{"formula": "WMoS4", "sg": "P-6m2", "case": "-2% uniaxial strain along [1-100]", "xc": "PBE+D3(BJ)", "low-frequency dielectric constant": 12}
{"formula": "rhombohedral ordered Na0.5Li0.5NbO3", "sg": "R3, #146", "case": "-1.6% uniaxial strain along [0001]", "xc": "GLLB-SC", "harmonic average of the effective mass of holes over crystal directions [m0]": 3.823}
{"formula": "perovskite KMgF3", "sg": "Pm-3m, #221", "measured": "density = 3.188 g/cm³ (cubic perovskite, 293 K, X-ray density), a = 3.973 Å (perovskite, cubic or pseudocubic perovskite cell)", "xc": "PBEsol", "mass density [g/cm^3]": 3.160, "mean nearest-neighbour distance [Å]": 2.157, "unit cell dimension a [Å]": 3.985, "average distance from the Mg site to its 6 nearest neighbors [Å]": 1.992}
{"formula": "cubic RuSi2 (ruthenium silicide)", "sg": "Fm-3m, #225", "xc": "PET-MAD-S 1.6 (machine-learned potential)", "remark": "without LO-TO splitting", "highest optical phonon frequency at Γ [cm⁻¹]": 255}
{"formula": "cubic BaZrO3", "sg": "Pm-3m", "case": "-2.25% biaxial strain in the (001) plane", "measured": "unstrained BaZrO3 (cubic perovskite, Pm-3m): smallest direct gap = 4.89 eV (UV-visible transmittance)", "xc": "GW (G₀W₀@PBEsol)", "calculated Eg (direct) [eV]": 4.907}
{"formula": "orthorhombic BAl3As3Sb", "sg": "Ima2, #46", "xc": "SevenNet-0 (machine-learned potential)", "cell volume per atom [Å³/atom]": 22}
{"formula": "monoclinic CuAlCl4 (copper aluminum chloride)", "sg": "P2/m, #10", "case": "-2.4% uniaxial strain along [100]", "xc": "HSE06", "remark": "doubtful: it includes the strain energy of another functional's geometry", "strain energy [meV/atom]": 5.944}
{"formula": "orthorhombic ordered Ba0.5Sr0.5HfO3", "sg": "Imm2, #44", "xc": "PBEsol", "remark": "doubtful", "harmonic average of the effective mass of holes over crystal directions [m0]": 2.314}
{"formula": "trigonal RbAgI2 (rubidium silver iodide)", "sg": "P-3m1, #164", "xc": "PBEsol", "remark": "without LO-TO splitting", "highest optical phonon frequency at Γ [cm⁻¹]": 97}
{"formula": "monoclinic Ge4N4OS", "sg": "Cm, #8", "xc": "PBE+D2", "harmonic average of the effective mass of holes over crystal directions [m0]": 2.166}
{"formula": "trigonal ordered MoS0.5Se1.5", "sg": "P-3m1, #164", "case": "+0.75% biaxial strain in the (0001) plane", "xc": "LDA", "me* [m0]": 0.61}
{"formula": "hexagonal ScAl2N3 (scandium aluminum nitride)", "sg": "P63mc, #186", "xc": "HSE06", "calculated bandgap [eV]": 4.5}